First-principles data

## TaPd3 (space group Pmmn)
DFT-PBEsol results
volume per atom: 15 A^3/atom
expt.: TaPd3 (I4/mmm): volume = 15.01 Å³/atom (diffraction)

## SrAuSeF (space group P4/nmm)
DFT (LDA) results
lowest optical phonon frequency at Γ (imaginary shown as negative): -71.23 cm^-1

## Mo3Pt2 (space group P63/mmc)
SevenNet-0 (machine-learned potential) results
heat of formation: 0.2 eV/atom

## Co-Ni-Cu compound Co4Ni3Cu (space group P2/m), +2% axial strain in the [010] direction
optPBE-vdW results
magnetization M: 1.0 μB per atom

## cadmium bismuth sulfide (CdBi2S4) (space group R-3m)
r2SCAN+D3(BJ) results
electron band mass: 0.24 m₀

## yttrium manganese gallium boride (Y2Mn2Ga2B) (space group C2/m), (100)-plane biaxial strain: +1%, cell clamped out of plane
r2SCAN+SOC results
theoretical E_gap: 0.0 eV

## V-Fe-Co-Ga compound VFeCoGa (space group F-43m)
DFT (LDA) results
remark: doubtful: the smearing may have much effect on the result
mean density of states in a window of roughly ±0.2 eV centred on EF: 1.213 states/eV per atom
spin polarisation near the Fermi level: 28.88 %
maximum site-projected spin moment: 0.298 μ_B

## zinc selenide (space group P42/mnm), (100)-plane biaxial strain: +1.5%, cell clamped out of plane
DFT-HSE06 results
theoretical E_gap: 2.3 eV
expt.: unstrained ZnSe (phase not stated): band gap = 2.82 eV (direct, low temperature)

## lutetium dodecaboride (space group Fm-3m)
r2SCAN+SOC results
mean density of states in a window of roughly ±0.4 eV centred on EF: 0.070 states/eV per atom

## calcium gold gallium germanide (Ca2Au4GaGe3) (space group P-4m2), external pressure of 4 GPa
mBEEF results
volume per atom: 19 A^3/atom

## lithium uranate (space group Cmmm)
DFT-PBEsol results
volume per atom: 13 A^3/atom
expt.: Li2UO4 (Pnma): volume = 11.73 Å³/atom (diffraction)

## UGa2 (space group P6/mmm)
DFT-r2SCAN results
remark: doubtful: the cell's symmetry or starting geometry may have kept it from a lower structure
heat of formation: -0.3 eV/atom
expt.: formation enthalpy = -121 kJ/mol (give or take 0.062, at 298 K, by liquid gallium solution calorimetry)

## NaHS (space group P21/m), on the lattice of NaHSe
DD-PBE0 results
theoretical lowest direct band-gap energy E_dir: 5.308 eV

## IrSbTe (space group P213), (111)-plane biaxial strain: +2%, cell clamped out of plane
DFT-r2SCAN results
electron band mass: 0.87 m₀

## HgZnSeTe (space group Cc)
Stillinger-Weber (force field) results
volume per atom: 28 A^3/atom

## Ni-Cu-In compound Ni5Cu3In4 (space group P3m1)
r2SCAN-L results
heat of formation: 0.0 eV/atom

## molybdenum ruthenium nickel silicide (Mo2RuNiSi2) (space group R3m)
DFT-PBEsol results
volume per atom: 15 A^3/atom

## ScRuAl5 (space group P4/mmm)
DFT-r2SCAN results
elastic stiffness c33: 189.3 GPa
elastic stiffness c44: 86.94 GPa
ν_VRH: 0.230
longitudinal sound velocity vl (polycrystalline): 7.208 km/s
shear sound speed (polycrystalline): 4.270 km/s
Debye temperature from elastic constants: 548.2 K

## Pt-Ru-Al compound PtRu5Al6 (space group Cmmm)
DFT-r2SCAN results
volume per atom: 13 A^3/atom

## lead mercury zinc selenide (PbHg2Zn3Se6) (space group Pmm2), same cell size and shape as CdHg2Zn3Se6
DFT-HSE06 results
avg. NN distance rNN: 2.524 Å
average of the 4 shortest interatomic distances from the Pb site: 2.876 Å

## Hf-Cu-Ga compound HfCuGa2 (space group Cmcm)
SevenNet-0 (machine-learned potential) results
Hill shear modulus: 26.86 GPa
Hill-averaged Young's modulus: 74.98 GPa
ν_VRH: 0.396
longitudinal sound velocity vl (polycrystalline): 3.954 km/s
shear sound speed (polycrystalline): 1.643 km/s
Debye temperature from elastic constants: 220.0 K

## C14H14N4O6 (space group P-1)
TPSSh results
theoretical lowest direct band-gap energy E_dir: 3.022 eV

## potassium niobate (space group P4mm), -1% biaxial strain parallel to (110)
PET-OMAD-S+D3(BJ) (machine-learned potential) results
volume per atom: 12 A^3/atom
expt.: unstrained KNbO3 (P4mm): volume = 12.98 Å³/atom (diffraction)

## cotunnite (lead chloride), shear strain of +1.5% between the [010] and [100] directions
DSH results
theoretical E_gap: 5.5 eV
expt.: unstrained PbCl2 (orthorhombic, Pnma): band gap = 4.88 eV (298 K)